DFT results

When Mn₅S₂Te₃ [R3m] is calculated with DFT-PBEsol (remark: not the ground state), the V/N is 25 Å³/atom.

When the La-Ti-Ir compound LaTi₂Ir₂ [I4/mmm] is calculated with DFT (r2SCAN), the out-of-plane (c-axis) ρλ product is 19.85 10⁻¹⁶ Ω m².

We ran DFT-PBEsol on the Ru-Sn compound RuSn₂ [I4/mcm] (biaxial ε∥ = +2%, (110) plane) and found that its lowest zone-center optical phonon frequency (negative if imaginary) is 72.35 cm-1.

We ran DFT (r2SCAN) on SiSn [P-6m2] (-0.8% biaxial strain in the (0001) plane) and found that its E_strained − E_unstrained is 1.722 meV per atom and its average in-plane normal stress (+ tensile, − compressive) is -1.298 GPa.

When Y3Pt2Ga [P4/mmm] is calculated with PET-OMat-S (machine-learned potential), the bulk elastic modulus is 88 GPa.

When In₂SnO₅ (indium tin oxide) [Cmcm] is calculated with DFT-PBEsol, the ΔHf is -1.6 eV per atom.

When the Zn-Ag-Al compound ZnAg₆Al [P6̄m2] is calculated with DFT (LDA) (remark: doubtful: it includes the strain energy of another functional's geometry), the ΔHf is 0.0 eV per atom.

We ran hybrid DFT (HSE06) on the Hf-Nb-Fe compound HfNbFe [Imma] (fixed TaNbFe cell) and found that its electronic DOS in a window of about ±0.2 eV centered on the Fermi energy is 0.500 states/eV per atom.

When SrNiSnN [P4/nmm] is calculated with SevenNet-0 (machine-learned potential), the elastic tensor component C44 is 26.99 GPa, the Poisson's ratio from the Hill-averaged bulk and shear moduli is 0.355, the longitudinal sound velocity vl (polycrystalline) is 4.315 km s⁻¹, the S-wave velocity of the polycrystalline material is 2.048 km s⁻¹ and the Debye temperature from elastic constants is 258.9 K.

We ran DFT (r2SCAN) on YRhAuIn [Pmmm] and found that its electronic DOS in a window of about ±0.2 eV centered on the Fermi energy is 0.452 states/eV per atom, its Fermi-surface average of vF is 6.413 10⁵ m/s, its direction-averaged Drude plasma frequency is 5.620 eV and its ρ × λ (directional average) is 12.16 10⁻¹⁶ Ω m².

We ran DFT (r2SCAN) on the Nb-Ni-Ga compound NbNi₆Ga [P6̄m2] (remark: doubtful) and found that its phonon contribution to the basal-plane electrical resistivity at 300 K is 71.68 μΩ-cm, its phonon contribution to the c-axis resistivity at 300 K is 31.71 μΩ-cm, its EPC constant λ is 0.272 and its mean free path le of conduction electrons at 300 K is 7.257 nm.

We ran DFT-PBEsol on NaMoGa2F6 [Fm-3m] (remark: doubtful) and found that its directionally averaged hole effective mass (harmonic mean) is 6.554 m0.

When BaHfS₃ (barium hafnium sulfide) [C2/m] is calculated with M11-L, the me* is 0.41 m0.

When TiNiGa [P-62m] is calculated with DFT (r2SCAN), the V/N is 14 Å³/atom. Experimentally, it has a volume of 14.08 Å³/atom (diffraction).

We ran r²SCAN+D3(BJ) on SiSe2 [Ibam] (at 6 GPa) (remark: without LO-TO splitting) and found that its highest-frequency Γ mode without LO–TO splitting is 522 cm-1. Experimentally, SiSe2 (bulk chain structure of edge-sharing tetrahedra, Ibam) at ambient pressure has a highest zone-centre phonon of 515 cm⁻¹ (Raman).

We ran hybrid DFT (HSE06) on Au₆TeSe₆ [R3̄m] and found that its electronic DOS in a window of about ±0.4 eV centered on the Fermi energy is 0.340 states/eV per atom.

We ran DFT-PBEsol on the Ta-Pt compound TaPt₂ [Cmcm] (+0.75% strain applied along the [100] axis) (remark: without LO-TO splitting) and found that its highest-frequency Γ mode without LO–TO splitting is 176 cm-1.

When Nb4Ti2Mo3 [P-3m1] is calculated with DFT-PBEsol, the electrical resistivity at 300 K is 33 μΩ-cm.

We ran hybrid DFT (HSE06) on CaGaAsO [P6₃mc] and found that its calculated Eg is 2.5 eV.

We ran hybrid DFT (HSE06) on HgZn3Se2Te2 [Pm] (remark: without LO-TO splitting) and found that its highest-frequency Γ mode without LO–TO splitting is 208 cm-1.

When the Sc-Ru-Ni compound Sc₂RuNi [P4/mmm] (at 5 GPa) is calculated with hybrid DFT (HSE06), the lowest zone-center optical phonon frequency (negative if imaginary) is 152.2 cm-1.

When Mg₂LaAs₂ (magnesium lanthanum arsenide) [P3̄m1] is calculated with SevenNet-l3i5 (machine-learned potential), the Hill shear modulus is 28.54 GPa, the Young's modulus E in the Hill approximation is 73.51 GPa, the elastic tensor component C11 is 94.33 GPa, the elastic tensor component C12 is 38.89 GPa, the elastic tensor component C13 is 42.92 GPa and the elastic tensor component C33 is 82.02 GPa.

When the Nb-W-Mo compound Nb₄WMo [P3̄m1] is calculated with SG4, the electronic DOS in a window of about ±0.2 eV centered on the Fermi energy is 0.939 states/eV per atom.

When AuMgCu2 [P4/mmm] is calculated with DFT-PBEsol, the electronic DOS in a window of about ±0.2 eV centered on the Fermi energy is 0.312 states/eV per atom, the Fermi-surface average of vF is 9.561 10⁵ m/s, the Hill shear modulus is 44.78 GPa, the Young's modulus E in the Hill approximation is 119.8 GPa, the elastic tensor component C11 is 158.4 GPa and the elastic tensor component C12 is 107.3 GPa.